DFT results

Crystal, Symmetry, Case, experiment, Theory, Remark, top zone-centre optical mode [cm^-1]
CoAuSn₄, "P4/mmm, No. 123", -, -, HSE, without LO-TO splitting, 178
Lu2CrO6, I-42m, +3% shear strain between [110] and [001], -, GGA-PBEsol, without LO-TO splitting, 967
Zn₅Ag, "P4/mmm, No. 123", -, -, r²SCAN, without LO-TO splitting, 179
NbAu5, Cmmm, -, -, GGA-PBEsol, without LO-TO splitting, 170
SiAsS, "P-1, No. 2", "+2.4% [100] uniaxial strain, lateral dimensions fixed", -, PET-MAD-S 1.6+D3(BJ) (machine-learned potential), without LO-TO splitting, 524
TiHfNbC₃, "Imm2, No. 44", -, -, GGA-PBEsol, without LO-TO splitting, 675
Nb₂MoRu₄Ag, "P4/mmm, No. 123", -, -, MACE-MPA-0 (machine-learned potential), without LO-TO splitting, 202
Al₂B₃P₅, "Imm2, No. 44", -, -, r²SCAN, without LO-TO splitting, 728
BaMg2Cu2, I4/mmm, -, -, GGA-PBEsol, without LO-TO splitting, 249
Cd4Zn3S6Se, R3m, +1% biaxial strain in the (0001) plane, -, HSE, without LO-TO splitting, 328
BiSb3S6, Cm, at 0.5 GPa, -, rVV10, without LO-TO splitting, 275
cubic double perovskite barium zinc tungstate, -, "biaxially strained by +3.6% in the (110) plane, cell otherwise fixed", "unstrained Ba2ZnWO6 (Fm-3m): highest zone-centre phonon 822 cm⁻¹ (powder, Raman)", GGA-PBEsol, without LO-TO splitting, 753
Ca₃MgO, "Pm-3m, No. 221", -, -, GGA-PBEsol, without LO-TO splitting, 254
NiPt, "R-3m, No. 166", (10-10) in-plane biaxial strain of +0.75%, -, GGA-PBEsol, without LO-TO splitting, 252
K₂PbGeBr₆, "R3, No. 146", at a pressure of 1.5 GPa, -, GGA-PBEsol, without LO-TO splitting, 165
Ag₂TlGaO₄, "P-3m1, No. 164", -, -, r²SCAN, without LO-TO splitting, 648
TaIrSi, F-43m, -, -, GGA-PBEsol, without LO-TO splitting, 288
Be₂CdZn₂S₅, "R3m, No. 160", -, -, HSE, without LO-TO splitting, 640
MgPt5As, P4/mmm, -, -, r²SCAN, without LO-TO splitting, 269
CaSc2Pd3, P4/mmm, on the lattice of CaSc2Ni3, -, GGA-PBEsol, without LO-TO splitting, 288
MgSnBr6, R-3, "+3% biaxial strain in the (0001) plane, other dimensions held", -, GGA-PBEsol, without LO-TO splitting, 216
Al2B3P4As, R3m, -, -, GGA-PBEsol, without LO-TO splitting, 754
RaCaSe₂, "R-3m, No. 166", -, -, HISS, without LO-TO splitting, 201
Cs₂NaRhCl₆, "P-3m1, No. 164", -, -, r²SCAN, without LO-TO splitting, 304
AgSeO₃, "P2₁/m, No. 11", -, -, HSE, without LO-TO splitting, 867
PtAg₂Cu₃, "P-6m2, No. 187", -, -, MACE-MPA-0 (machine-learned potential), without LO-TO splitting, 201
Hf₃Sn, "P6₃/mmc, No. 194", -, -, r²SCAN, without LO-TO splitting, 162
ordered Cs₀.₅K₀.₅MgSb₀.₂₅P₀.₇₅, "I4mm, No. 107", with the lattice vectors of Cs₂K₂Mg₄SbAs₃, -, r²SCAN, without LO-TO splitting, 329
strontium carbonate (SrCO₃), "R3m, No. 160", -, "SrCO3 (Pnma): highest zone-centre phonon 1546 cm⁻¹ (298 K, Raman spectroscopy)", MACE-MPA-0 (machine-learned potential), without LO-TO splitting, 1387
RhIn₂, "I4/mcm, No. 140", -, -, r²SCAN, doubtful; without LO-TO splitting, 208
strontium selenate (SrSeO₄), "I4₁/a, No. 88", (001) in-plane biaxial strain of -1.5%, -, r²SCAN, without LO-TO splitting, 886
PbHgBr₂I₂, "C2/m, No. 12", -, -, HSE06+D3(BJ), without LO-TO splitting, 129